Simulation summary

Calculations on Ga<sub>3</sub>PAs<sub>2</sub> (I-4m2) with PBE yield a calculated E<sub>g</sub> of 0.9 eV.

Calculations on SnGeSi<sub>8</sub>C<sub>10</sub> (Pm) with HSE06@PBE yield a calculated E<sub>g</sub> of 1.9 eV.

Calculations on β-PdZn (P4/mmm) (uniaxially strained by -1.6% along [001]) with PBE+SOC yield a calculated E<sub>g</sub> of 0.0 eV.

With PBE, we obtain for Pt<sub>2</sub>NiCuAl<sub>4</sub> intermetallic (Amm2) a calculated E<sub>g</sub> of 0.0 eV.

Calculations on anatase TiO<sub>2</sub> with r2SCAN yield a calculated E<sub>g</sub> of 2.5 eV. In experiments on it, the band gap is 3.2 eV (anatase).

With r2SCAN, we obtain for ordered Sc<sub>0.5</sub>Al<sub>0.5</sub>N (C2/m) (+1.6% equibiaxial strain in (010), other strain components zero) a calculated E<sub>g</sub> of 1.2 eV.

Calculations on TiSi<sub>3</sub>O<sub>8</sub> (Immm) with PBE yield a calculated E<sub>g</sub> of 1.7 eV.

With r2SCAN, we obtain for AlCNi<sub>3</sub> (Pm-3m) a calculated E<sub>g</sub> of 0.0 eV.

With LDA, we obtain for GeIn3SbSe7 (P3m1) (-2.25% biaxial strain in the (0001) plane) a calculated E<sub>g</sub> of 0.0 eV.

With HSE06, we obtain for Gd<sub>2</sub>O<sub>3</sub> (gadolinium oxide) (P-4m2) a calculated E<sub>g</sub> of 2.7 eV. As measured, Gd2O3 (Ia-3) has a band gap of 5.2 eV.

With PBE0, we obtain for ordered MgSe<sub>0.4</sub>Te<sub>0.6</sub> (C2/m) (under +3.38% shear between [100] and [010]) a calculated E<sub>g</sub> of 2.1 eV.

Calculations on Pb<sub>3</sub>STe<sub>2</sub> (I4/mmm) ((001) plane strained biaxially by +1.6%) with PBE yield a calculated E<sub>g</sub> of 0.5 eV.

With HSE03, we obtain for Ba<sub>2</sub>TiSnO<sub>6</sub> (barium titanium tin oxide) (P4/mmm) (at 4 gigapascals) a calculated E<sub>g</sub> of 4.0 eV.

With HSE06@PBE, we obtain for InGaAl2P4 (Pmm2) a calculated E<sub>g</sub> of 2.3 eV.

Calculations on Cd3Zn2O5 (I4/mmm) with PBEsol yield a calculated E<sub>g</sub> of 0.0 eV. When Cd0.6Zn0.4O (alloy, Fm-3m) is measured, the optical gap is 3.0 eV (film, Transmission and reflection).

With GW (G₀W₀@PBE), we obtain for MgZn<sub>2</sub>SSe<sub>2</sub> (P3m1) a calculated E<sub>g</sub> of 2.7 eV.

Calculations on La2YTi3O9 (P4/mmm) with r2SCAN+rVV10 yield a calculated E<sub>g</sub> of 0.0 eV.

Calculations on Nb2O5 (Cmmm) (-1% uniaxial strain along [001]) with PBE yield a calculated E<sub>g</sub> of 1.5 eV. Experiment gives Nb2O5 (phase not stated) a band gap of 3.4 eV (n-type).

Calculations on SnGe<sub>2</sub>Si<sub>3</sub>N<sub>8</sub> (C2) ((001) plane strained biaxially by -2.4%) with r2SCAN yield a calculated E<sub>g</sub> of 2.8 eV.

Calculations on NiTe (nickel telluride) (P6<sub>3</sub>/mmc) (fixed CrTe cell) with HSE06 yield a calculated E<sub>g</sub> of 0.0 eV.

Calculations on Al<sub>4</sub>Te<sub>2</sub>SeS (P3m1) (at 0.5 gigapascals) with HSE06@PBE yield a calculated E<sub>g</sub> of 1.5 eV.

With PBEsol, we obtain for ordered Mg<sub>0.5</sub>Zn<sub>0.5</sub>O (C2/m) (at 5 gigapascals) a calculated E<sub>g</sub> of 2.3 eV. As measured, Mg0.5Zn0.5O (alloy, P63mc) has a band gap of 4.5 eV (film).

Calculations on CdZnSe2 (P3m1) (on the lattice of CdZnS2) with HSE06@PBE yield a calculated E<sub>g</sub> of 1.9 eV. Experiment gives unstrained CdZnSe2 (alloy, F-43m) a band gap of 2.1 eV (experimental value quoted from Adachi's 2009 compilation).

Calculations on TiBiAl2O6 (R3) (on the lattice of TiBiFe2O6) with PBE (remark: doubtful: the gap is so narrow that the bands may be crossed or inverted) yield a calculated E<sub>g</sub> of 0.1 eV.